Simulation summary

CuZr2Sb3 in P-4m2 | DFT (r2SCAN) | calculated band gap: 0.00 eV
MgAl2O4 in Cmcm, +0.75% uniaxial strain along [100] | DFT (r2SCAN) | a: 2.796 Å | unit-cell parameter b: 9.167 Å | lattice parameter c: 9.358 Å | calculated density: 3.939 g cm⁻³ | average nearest-neighbor distance: 1.902 Å | minimum first-shell distance around O: 1.836 Å; vs measured: MgAl2O4 (Cmcm): a = 2.79, b = 9.213, c = 9.397 Å (single crystal, single-crystal X-ray diffraction, on the paper's own axes); unstrained MgAl2O4 (spinel, Fd-3m): density = 3.55 g/cm³
NiMgP in P-6m2, No. 187 | DFT (r2SCAN) | enthalpy of formation: -0.62 eV per atom
AlTlHgSeTe3 in P1, No. 1 | HSEsol | min. optical phonon freq. at Γ (imag. as negative): 38.20 cm-1
Au5Rb in P6/mmm, No. 191 | DFT (r2SCAN) | phonon-limited basal-plane resistivity at 300 K: 21.53 μΩ-cm | phonon contribution to the c-axis resistivity at 300 K: 9.301 μΩ-cm | λ_ep: 0.357 | electron MFP at 300 K: 13.05 nm
In3GaP2Sb2 in R3m, +3.6% biaxial strain in the (0001) plane | hybrid DFT (HSE06) | strain-induced change in total energy: 26.20 meV per atom | mean in-plane stress σ_∥ (positive = tensile): 3.832 GPa
LaZnSn2 in P4/nmm, on the lattice of YZnSn2 | DFT (r2SCAN) | min. optical phonon freq. at Γ (imag. as negative): 63.62 cm-1
Nb2PtS4Se2 in C2/m, No. 12 | BEEF-vdW | mean atomic volume: 22.2 Å³/atom
PdCsBr3 in C2/m, No. 12 | MVS (remark: doubtful) | m_e*: 3.89 mₑ
AlCu in Pm-3m, No. 221, biaxially strained by +0.8% in the (001) plane | DFT (r2SCAN) (remark: doubtful: the k-mesh, or the interpolation on it, may be too coarse) | calculated density: 5.875 g cm⁻³ | average nearest-neighbor distance: 2.553 Å | minimum first-shell distance around Cu: 2.553 Å | maximum first-shell bond length around copper: 2.553 Å | strain along the (001) plane normal: -2.579 %; vs measured: unstrained AlCu (η, C2/m): density = 5.31 g/cm³
InCdPS in R3m, No. 160, ε_[0001] = -1.2%, uniaxial | DFT (r2SCAN) | strain averaged over the two transverse directions: 0.318 %
Sn2Al3RhY3 in P-62m, No. 189 | DFT (r2SCAN) | phonon-limited basal-plane resistivity at 300 K: 36.17 μΩ-cm | phonon contribution to the c-axis resistivity at 300 K: 32.99 μΩ-cm | λ_ep: 0.257 | electron MFP at 300 K: 9.456 nm
Rb2MnCl4Br2 in I4/mmm, on the lattice of K2MnCl4Br2 | MN15-L | total magnetic moment per atom: 0.33 μ_B/atom
Pd2LaSb in R-3m, No. 166 | DFT-PBEsol (remark: without LO-TO splitting) | top zone-centre optical mode: 176 cm-1
CuBC4N4 in P-43m, No. 215, +2.4% equibiaxial strain in (111), other strain components zero | hybrid DFT (HSE06) | calculated direct gap E_g,dir: 4.881 eV
B2NP in I-42d | DFT (r2SCAN) | a: 4.116 Å | lattice parameter c: 8.120 Å | calculated density: 3.215 g cm⁻³ | average nearest-neighbor distance: 1.714 Å
In5P2As2Sb in Imm2, No. 44 | DFT (r2SCAN) (remark: doubtful: the gap is so narrow that the bands may be crossed or inverted) | calculated direct gap E_g,dir: 0.035 eV
V2Ti4C3 in P31m, No. 157 | HISS | D(E) averaged from about 0.2 eV below to about 0.2 eV above E_F: 0.735 states/eV per atom
Sr2AsCl in R-3m, No. 166, biaxially strained by +3% in the (0001) plane | SevenNet-l3i5 (machine-learned potential) | mean atomic volume: 32.9 Å³/atom
Cu4SnPbTe6 in Cm | hybrid DFT (HSE06) | D(E) averaged from about 0.4 eV below to about 0.4 eV above E_F: 0.138 states/eV per atom
In2B3N5 in I-4m2, No. 119, at 2 gigapascals | DFT (LDA) | mean atomic volume: 8.8 Å³/atom
Al7P2As5 in R3m | DFT-PBEsol | m_e*: 0.31 mₑ
AlCuNiPd in I-4m2, No. 119 | MACE-MPA-0 (machine-learned potential) | Hill shear modulus: 45.55 GPa | polycrystalline Young's modulus (Hill): 124.4 GPa | elastic constant C11: 203.1 GPa | elastic constant C12: 105.2 GPa | elastic constant C13: 150.1 GPa | elastic constant C33: 174.3 GPa
V2Ta3N5 in P-6m2, No. 187 | DFT-PBEsol (remark: without LO-TO splitting) | top zone-centre optical mode: 656 cm-1
Cd3ZnAs4O14 in C2, No. 5 | DFT (r2SCAN) (remark: doubtful: two programs disagree under PBEsol) | calculated band gap: 2.61 eV
MoTiN in P4/nmm, No. 129 | DFT (r2SCAN) | mean atomic volume: 11.8 Å³/atom
In2AuNi in R3m, No. 160 | DFT (r2SCAN) | mean atomic volume: 19.5 Å³/atom
In4PN3 in Cm, No. 8 | GFN1-xTB (tight binding) | mean atomic volume: 19.7 Å³/atom
TiRb2Br2Cl4 in I4/mmm, No. 139 | DFT-PBEsol (remark: doubtful) | directional harmonic mean hole mass ⟨1/m_h*⟩⁻¹: 1.257 mₑ
AlYSc4N6 in Amm2, No. 38 | DFT (r2SCAN) | m_e*: 0.26 mₑ
IrPS in P213, No. 198, ε_[001] = +1.2%, uniaxial | hybrid DFT (HSE06) | min. optical phonon freq. at Γ (imag. as negative): 141.6 cm-1
Zn3CaO4 in P-4m2, No. 115 | rigid-ion Morse (force field) | mean atomic volume: 13.1 Å³/atom